NH4Au(SCN)2 (C2/c): theory against experiment

Volume
- experiment: 14.14 Å³/atom (150 K, diffraction)
- calculated, r2SCAN+rVV10: 13.72 Å³/atom